Calculated properties

crystal & space group & system & functional & remark & result & lab value \\
\hline
Mg2FeH6 & Fm-3m & - & DFT-r2SCAN & - & electron band mass 0.92 m0 & - \\
orthorhombic BaMg$_{2}$As$_{2}$ & Fddd & - & PET-OMAD-S (machine-learned potential) & - & bulk elastic modulus 44 GPa & - \\
monoclinic Mg$_{4}$TaNbN$_{6}$ & C2 & - & TASK & - & electron band mass 0.45 m0 & - \\
cubic CoPt$_{3}$Si$_{8}$ & Pm-3m & - & MACE-MPA-0 (machine-learned potential) & without LO-TO splitting & highest optical phonon frequency at Γ 334 cm-1 & - \\
chalcopyrite CdGeAs$_{2}$ & - & +1.5% [110] uniaxial strain & AM05 & - & atomic volume 25.4 Å³/atom & - \\
orthorhombic AgTaWMo & Cmm2 & - & EAM (force field) & without LO-TO splitting & highest optical phonon frequency at Γ 212 cm-1 & - \\
TiGe & P4/mmm & - & DFT-PBEsol & - & DOS near E$_{F}$ (about ±0.2 eV) 0.577 states/eV per atom; ħω_p (directional average) 5.497 eV; ħω_p,ab 5.878 eV; free-carrier plasma energy in the c direction 4.642 eV; orientationally averaged ρλ figure of merit 9.959 10⁻¹⁶ Ω m²; resistivity–mean free path product in the basal plane 8.884 10⁻¹⁶ Ω m² & - \\
tetragonal BaGa$_{3}$Si & I4mm & - & DFT-r2SCAN & - & DOS near E$_{F}$ (about ±0.4 eV) 0.228 states/eV per atom & - \\
Ti2CoAl2 & I4mm & - & AM05 & - & computed electronic band gap 0.00 eV & - \\
orthorhombic NbNS & Immm & - & DFT-r2SCAN & - & DOS near E$_{F}$ (about ±0.2 eV) 0.248 states/eV per atom & - \\
monoclinic CaZnP & C2/m & +1% [010] uniaxial strain & HSE12s & - & atomic volume 21.6 Å³/atom & - \\
LiHfPdIn & F-43m & - & DD-RSH-CAM & - & computed electronic band gap 0.58 eV & - \\
orthorhombic VTaP$_{2}$ & Imm2 & - & DFT-r2SCAN & - & crystallographic density D$_{x}$ 8.398 g/cc; mean NN distance 2.435 Å; a 3.217 Å; cell length b 3.279 Å; c-axis length 11.02 Å; mean bond length between the Ta site and its 6 nearest neighbours 2.507 Å & - \\
ZnCd3P8 & P1 & - & DFT-r2SCAN & - & mean nearest-neighbour (NN) distance of zinc for a coordination number of 4 2.426 Å & - \\
W3Cr5 & P4/mmm & on the lattice of V3Cr5 & AM05 & - & DOS near E$_{F}$ (about ±0.2 eV) 0.570 states/eV per atom & - \\
rhombohedral Ga$_{4}$Al$_{3}$N$_{7}$ & R3m & - & DFT-PBEsol & - & electron band mass 0.23 m0 & - \\
tetragonal CuAl$_{3}$P$_{2}$Se$_{2}$ & P-4m2 & - & DFT-r2SCAN & - & formation enthalpy -0.75 eV per atom & - \\
tetragonal Na$_{2}$CdZrO$_{4}$ & I-4 & - & DFT-HSE06 & - & formation enthalpy -2.13 eV per atom & - \\
orthorhombic BaPb$_{2}$O$_{3}$ & Imma & - & LAK & - & hole eff. mass (directional harmonic avg.) 0.749 m0 & - \\
tetragonal Ta$_{2}$Mo$_{3}$ & I4/mmm & keeping the W$_{2}$Mo$_{3}$ lattice & DFT-PBEsol & - & electron-phonon resistivity at 300 K 4.4 μΩ·cm & unstrained Mo0.6Ta0.4 (alloy, Im-3m): resistivity 21.2 μΩ cm (273 K, dc four-probe) \\
hexagonal PtNi$_{5}$ & P-6m2 & biaxially strained by -1.5% in the (0001) plane & DFT-r2SCAN & - & computed electronic band gap 0.00 eV & - \\
trigonal ZrTi$_{2}$Pd$_{3}$Si$_{3}$ & P3m1 & - & rSCAN & doubtful: it includes the strain energy of another functional's geometry & formation enthalpy -0.73 eV per atom & - \\
A15 V3Si & Pm-3n & +1.6% uniaxial strain along [111] & MACE-MPA-0 (machine-learned potential) & - & minimum optical phonon frequency ω$_{min}$ at the Γ point (imaginary modes negative) 116.7 cm-1 & - \\
wurtzite MgTe & - & shear strain of +4.5% between the [11-20] and [1-100] directions & AM05 & - & ε(0) 7.9 & unstrained MgTe (β, wurtzite, P63mc): static permittivity 6.1 \\
alpha-SnS & Pnma & - & DFT (LDA) & - & computed direct gap E$_{g}$,dir 1.105 eV & smallest direct gap 1.3 eV (orthorhombic, bulk) \\
Sn2S3Se & P-1 & +1.6% biaxial strain in the (100) plane, other dimensions held & r2SCAN+D3(BJ)-ATM & - & computed direct gap E$_{g}$,dir 1.212 eV & - \\
15R-ZnS & - & - & DFT-PBEsol & doubtful: a label or description may not fit the structure that was computed & isotropic average of the lattice thermal conductivity tensor at room temperature 35.73 W m-1 K-1; lattice thermal conductivity perpendicular to the c axis at room temperature 36.32 W m-1 K-1; lattice thermal conductivity κ$_{L}$ along c at room temperature 34.56 W m-1 K-1; average lattice thermal conductivity of the isotopically pure crystal at room temperature 40.54 W m-1 K-1 & ZnS (cubic, F-43m): thermal conductivity 27 W/(m K) (single crystal, undoped); ZnS (wurtzite, P63mc): thermal conductivity 27 W/(m K) (in the basal plane); ZnS (zincblende, F-43m): thermal conductivity 26.4 W/(m K) (273 K, mineral) \\
ferroelectric LiTaO$_{3}$ & - & +1.6% biaxial (10-10) strain at constant perpendicular cell length & SCAN0 & - & computed electronic band gap 6.28 eV & unstrained LiTaO3 (R3c): band gap 4.8 eV \\
rhombohedral In$_{6}$GaP$_{2}$As$_{5}$ & R3m & - & DFT-HSE06 & - & computed electronic band gap 0.39 eV & - \\
Co2PtNiAl2 & P4mm & - & BEEF-vdW & - & elastic stiffness coefficient c$_{13}$ 154.7 GPa; elastic stiffness coefficient c$_{33}$ 216.0 GPa; elastic stiffness coefficient c$_{44}$ 132.5 GPa; largest atomic spin magnetic moment 1.328 μ_B; Hill-averaged Poisson ratio 0.294; longitudinal wave velocity of the polycrystalline aggregate 5.517 km/s & - \\
rhombohedral Ca$_{4}$N$_{2}$ClI & R-3m & biaxially strained by -1.2% in the (11-20) plane & DFT-r2SCAN & - & minimum optical phonon frequency ω$_{min}$ at the Γ point (imaginary modes negative) 67.69 cm-1 & - \\
La4CSeS2 & P2/m & - & LAK & - & DOS near E$_{F}$ (about ±0.2 eV) 0.337 states/eV per atom & - \\